a Pourbaix diagram (r2SCAN, with tabulated energies of ions and oxides) gives hexagonal NaMo3Se3 (#176) a dissolved plus gaseous atom fraction on an O- and H-free basis (pH = 0, E = 0 V) of 36 %, a PBR based on oxygen-containing solid products (pH 0, 0 V) of 0.0 and a ΔG_pbx (pH 0, 0 V) of 0.51 eV atom⁻¹.